DFT results

formula, symmetry, system, method, remark, result, experiment
thorium dodecaboride (ThB12), Fm-3m, "+2.4% biaxial strain parallel to (111), zero out-of-plane strain", LDA, -, electronic density of states near the Fermi level (within about 0.4 eV) 0.135 states/eV per atom; E(ε) − E(0) 18.35 meV atom⁻¹; mean biaxial stress (tension positive) 14.28 GPa, -
nickel cobalt sulphide (NiCo2S4), Fd-3m, "uniaxial strain ∥ [001]: +3%, transverse dimensions constant", PBEsol, -, electronic density of states near the Fermi level (within about 0.4 eV) 0.558 states/eV per atom; E(ε) − E(0) 8.770 meV atom⁻¹; stress along the uniaxial loading direction (positive for tension) 6.719 GPa, -
L11 CoPt, R-3m, spins alternating (0001) planes, PBE, -, electronic density of states near the Fermi level (within about 0.4 eV) 1.435 states/eV per atom; maximum spin magnetic moment on a single atom 1.787 μ_B, "CoPt (P4/mmm): ordered moment = 1.7 μB (powder, for Co, neutron diffraction)"
Fe2Mo, P63/mmc, -, RPBE, doubtful, electronic density of states near the Fermi level (within about 0.4 eV) 1.158 states/eV per atom; electron spin polarization in an energy window around EF 11.55 %; maximum spin magnetic moment on a single atom 1.340 μ_B, -
PdPt2Co3O6, C2/m, at a pressure of 16 GPa, PBEsol, -, electronic density of states near the Fermi level (within about 0.4 eV) 0.249 states/eV per atom, -
Ni, I4/mmm, -, PBE, doubtful, electronic density of states near the Fermi level (within about 0.4 eV) 2.139 states/eV per atom, -
ordered Hf0.5Zr0.5As2, Pmn21, under biaxial strain of +3% in the (100) plane, LDA, -, electronic density of states near the Fermi level (within about 0.4 eV) 0.182 states/eV per atom; E(ε) − E(0) 23.47 meV atom⁻¹; mean biaxial stress (tension positive) 6.852 GPa, -
ordered Hf0.25Zr0.75N, P-3m1, at a pressure of 12 GPa, r2SCAN+rVV10, -, electronic density of states near the Fermi level (within about 0.4 eV) 0.238 states/eV per atom, -
TaMoS2Se2, P3m1, under biaxial strain of +1.5% in the (0001) plane, PBE+D3(BJ), "doubtful: the average over energy may be far from the value at the Fermi level itself, and can even change the other way", electronic density of states near the Fermi level (within about 0.4 eV) 0.357 states/eV per atom, -
TiV2NbO8, Pmmm, at 20 GPa, AM05+U, -, electronic density of states near the Fermi level (within about 0.4 eV) 0.193 states/eV per atom; electron spin polarization in an energy window around EF 72.43 %; maximum spin magnetic moment on a single atom 1.336 μ_B, -
HfTiVN3, P-3m1, "P-3m1 ordered phase, 0% dissimilar pairs", r2SCAN+rVV10, -, electronic density of states near the Fermi level (within about 0.4 eV) 0.489 states/eV per atom, -
FeCoB, Amm2, -, WC, -, electronic density of states near the Fermi level (within about 0.4 eV) 0.899 states/eV per atom; electron spin polarization in an energy window around EF -33.69 %; maximum spin magnetic moment on a single atom 2.121 μ_B, -